r2SCAN run on tetragonal BaMn2As2 (I4/mmm) finished: volume = 23 A^3/atom
PBE0 run on rock-salt EuTe finished: bulk modulus K = 35 GPa [experiment: bulk modulus = 40 GPa]
PET-MAD (a learned potential that was trained on r²SCAN), at its own relaxed structure and not DFT's run on NaCl-type RbH finished: volume = 27 A^3/atom [experiment: volume = 27.50 Å³/atom (diffraction)]
LDA run on α-Nb2C (Pnma) finished: volume = 14 A^3/atom
optB88-vdW run on TaCl5 (C2/m) finished: volume = 26 A^3/atom [experiment: volume = 26.38 Å³/atom (193 K, diffraction)]
HSE06 run on cubic UO (Fm-3m) finished: cell length a = 4.884 Å [experiment: a = 4.91 Å (rock salt, sample also contained U)]
r²SCAN+rVV10 run on chalcopyrite CuInS2 (I-42d) finished: formation energy from the elements = -0.6 eV/atom [experiment: formation enthalpy = -0.5744 eV/atom]
B3LYP run on tetragonal Tl6SeI4 (P4/mnc) (remark: it relaxed far from the starting structure) finished: calculated direct gap Eg^dir = 2.97 eV [experiment: band gap = 1.86 eV (tetragonal, direct)]
r²SCAN+D4 run on Co2MnSn (Fm-3m) finished: volume = 13 A^3/atom [experiment: volume = 13.57 Å³/atom (diffraction)]
r2SCAN run on rutile MnF2 (P42/mnm) finished: bulk modulus K = 98 GPa [experiment: bulk modulus = 88.3 GPa (ultrasonics)]
revPBE+D3 run on BiMnO3 (C2/c) (remark: without LO-TO splitting) finished: maximum zone-center phonon frequency (no LO-TO splitting) = 523 cm⁻¹ [experiment: highest zone-centre phonon = 628 cm⁻¹ (monoclinic distorted perovskite, single crystal, 10 K, infrared reflectivity)]
PBE+U run on double perovskite Cs2NaFeCl6 (Fm-3m) (remark: in its own antiferromagnetic order) finished: net magnetic moment μ = 0.0 μB per atom
optB86b-vdW run on NaMgF3 (Pnma) finished: bulk modulus K = 72 GPa [experiment: bulk modulus = 75.7 GPa (orthorhombic perovskite, single crystal, 298 K, adiabatic)]
revPBE+D3 run on monoclinic Mg7Si4O14(OH)2 (C2) (remark: in the model cell's axes, which needn't be the real crystal's) finished: elastic constant C11 = 253 GPa, elastic constant C12 = 64.9 GPa, elastic constant C13 = 86.6 GPa, elastic constant C33 = 274 GPa, elastic constant C44 = 88.6 GPa, elastic constant C66 = 81.8 GPa
PBE run on monoclinic Ba2CuTeO6 (C2/m) (remark: it relaxed far from the starting structure) finished: cell length a = 10.758 Å, lattice parameter b = 5.716 Å, unit-cell parameter c = 10.238 Å, β angle = 105.66 deg
HSE06+D3 run on rock-salt YN finished: calculated energy gap = 1.0 eV [experiment: band gap = 1.5 eV]
r²SCANh run on tetragonal KHF2 finished: volume = 13 A^3/atom [experiment: volume = 13.68 Å³/atom (diffraction)]
HSEsol run on fcc Ag finished: volume = 17 A^3/atom [experiment: volume = 16.87 Å³/atom (diffraction)]
MS2 run on hexagonal Sc2Al (P63/mmc) finished: Sc spin moment = 0.14 Bohr magnetons
PBE0 run on orthorhombic CsSmGeSe4 (P212121), at the r2SCAN+rVV10 geometry (remark: 4f levels left out) finished: calculated direct gap Eg^dir = 3.31 eV [experiment: band gap = 2.2 eV]
PBE0 run on layered LiCoO2 finished: volume = 8 A^3/atom [experiment: volume = 8.04 Å³/atom (298 K, diffraction)]
DD-RSH-CAM with spin-orbit coupling run on rock-salt BaO (Fm-3m), geometry optimized with r2SCAN finished: calculated direct gap Eg^dir = 4.55 eV [experiment: smallest direct gap = 3.98 eV (NaCl type, single crystal, 2 K, direct gap at X point)]
rVV10 run on Ba4Cu3Ge20 (Pm-3n) finished: cell length a = 10.901 Å [experiment: a = 10.676 Å (diffraction)]
LC-ωPBE run on BiTaO4 (Pnna), on the r2SCAN structure finished: calculated direct gap Eg^dir = 9.67 eV [experiment: BiTaO4 (P-1): band gap = 2.77 eV (powder, UV-visible diffuse reflectance)]
r²SCAN+rVV10 run on cubic Sc2O3 finished: volume = 12 A^3/atom [experiment: volume = 11.96 Å³/atom (diffraction)]
CAM-B3LYP run on Ag3CuS2 (I41/amd), on the r2SCAN structure finished: calculated direct gap Eg^dir = 3.52 eV [experiment: band gap = 1.05 eV (room-temperature tetragonal, powder, 300 K, diffuse reflectance)]
PBE run on olivine-type Mg2GeSe4 finished: formation energy from the elements = -0.8 eV/atom
PET-OMATPES (a learned potential that was trained on r²SCAN), at its own relaxed structure and not DFT's run on cotunnite (PbCl2) finished: formation energy from the elements = -1.4 eV/atom [experiment: formation enthalpy = -359.5 kJ/mol, or -1.242 eV per atom (at 298 K)]
DD-r²SCANH with spin-orbit coupling run on claudetite (As2O3), at the r2SCAN+rVV10 geometry finished: calculated direct gap Eg^dir = 6.30 eV [experiment: band gap = 4.0 eV (monoclinic)]
r2SCAN run on FeB-type YPt (Pnma) finished: volume = 22 A^3/atom
r²SCAN+rVV10 run on hexagonal ReB4 (P63/mmc) finished: volume = 8 A^3/atom
PBE0 run on monoclinic As2Te3 finished: elastic constant C33 = 30.0 GPa, elastic constant C44 = 26.2 GPa, elastic constant C66 = 6.6 GPa